DFT results

crystal, symmetry, system, theory, remark, result, measured
ZnLiNaO2, #156, -1.2% uniaxial strain along [0001], vdW-DF, -, energy difference ΔE with respect to the unstrained lattice 0.543 meV/atom; uniaxial stress (tension positive) -1.236 GPa, -
Hf3ZrC2Te2, P3m1, -, r2SCAN, -, "near-Fermi-level density of states (DOS, window half-width ≈ 0.2 eV) 0.213 states/eV per atom; Voigt–Reuss–Hill shear modulus 101.9 GPa; modulus of elasticity (Hill average) 248.6 GPa; stiffness matrix element C11 268.1 GPa; stiffness matrix element C12 78.20 GPa; stiffness matrix element C13 87.92 GPa", -
BiNiPd6, #123, -, LDA, -, frequency of the lowest Γ-point optical mode (negative values denote imaginary frequencies) 79.63 1/cm, -
Ta4Nb3, P6/mmm, on the lattice of Ta4V3, PBEsol+DMFT, -, largest long-lived d-shell local moment in the paramagnetic state 0.086 μB; largest unscreened (instantaneous) d-shell local moment 1.704 μB; ratio of the quasiparticle effective mass to the band mass 1.029, -
AlRb3F6, #139, -, PET-MAD-S 1.6 (machine-learned potential), without LO-TO splitting, highest optical phonon frequency at Γ 631 1/cm, -
SnHgCuNaTe4, #82, -, PBEsol, -, "near-Fermi-level density of states (DOS, window half-width ≈ 0.2 eV) 0.093 states/eV per atom", -
BiYTl2S4, #10, -, PBEsol, -, conduction-band effective mass 0.23 m_0, -
CoAu3, Pm-3m, -, HSE06, not the ground state, "near-Fermi-level density of states (DOS, window half-width ≈ 0.2 eV) 0.228 states/eV per atom; maximum site-projected spin moment 2.082 μB", -
SrO2 (strontium peroxide), #15, +1.5% shear strain between [010] and [001], HSE06, doubtful: the differences between the cells may be largely numerical noise or rounding, conduction-band effective mass 0.91 m_0, -
Sn4PdRhBa2, #38, -, r2SCAN, -, length of lattice vector a 7.758 Å; cell parameter along the b axis 4.409 Å; lattice constant c 12.77 Å; crystal density 7.287 g cm⁻³; average nearest-neighbor distance ⟨d_NN⟩ 2.929 Å; minimum first-shell coordination distance d_min of Sn 2.744 Å, -
AuAgLa6O12, #12, -3% biaxial strain in the (001) plane, r2SCAN, doubtful: two programs disagree under PBEsol, energy difference ΔE with respect to the unstrained lattice 24.02 meV/atom, -
HgZnCuBS4, #82, on the lattice of CuZnHgBSe4, HSE06, -, calculated E_g (direct) 1.369 eV; directionally averaged hole effective mass (harmonic mean) 0.548 m_0, -
Ge2H6O2S, Cmcm, -2.25% uniaxial strain along [010], PBEsol+D3(BJ), -, conduction-band effective mass 0.77 m_0, -
ordered TiS1.5Te0.5, #156, at 4 GPa, rVV10, -, calculated bandgap energy 0.00 eV, -
Cu3Ag2Co2, #8, -, PBEsol, -, net magnetic moment μ 0.45 Bohr magnetons per atom, -
Cs2KNi2F7, I4/mmm, -, PBE+U, -, formation energy -2.69 eV/atom, -
C14H22CuN4, P-1, at 1 GPa, HSE06+D3(BJ), doubtful: the cell isn't fully relaxed; without LO-TO splitting, highest optical phonon frequency at Γ 3598 1/cm, -
Mo2S3 (molybdenum sesquisulfide), #11, +2.25% biaxial strain in the (001) plane, GFN1-xTB (tight binding), doubtful: it relaxed to a cell whose proportions differ from the given one's by over 8%, cell volume per atom 19.2 Å³ per atom, unstrained Mo2S3 (P21/m): volume = 16.48 Å³/atom (diffraction)
Be2Hf, P6/mmm, +0.75% uniaxial strain along [11-20], PET-MAD-S 1.6 (machine-learned potential), -, frequency of the lowest Γ-point optical mode (negative values denote imaginary frequencies) 381.6 1/cm, -
HfBi12O20, #197, -, MACE-MPA-0 (machine-learned potential), -, K_0 45 GPa, -
Cd6S2SeTe3, #8, +2% biaxial strain in the (001) plane, Stillinger-Weber (force field), -, energy difference ΔE with respect to the unstrained lattice 6.111 meV/atom; average of the two in-plane principal stresses (tension taken as positive) 1.640 GPa, -
W2SSe3, Pmm2, -, rVV10, -, crystal density 8.514 g cm⁻³; average nearest-neighbor distance ⟨d_NN⟩ 2.527 Å; length of lattice vector a 3.316 Å; cell parameter along the b axis 13.04 Å; lattice constant c 5.741 Å; average distance from the W site to its 6 nearest neighbors 2.540 Å, -
GaRu3Ge2, #187, -, r2SCAN, -, crystal density 8.623 g cm⁻³; average nearest-neighbor distance ⟨d_NN⟩ 2.562 Å, -
MoW5Ta, #42, -, EAM (force field), -, K_0 286 GPa, -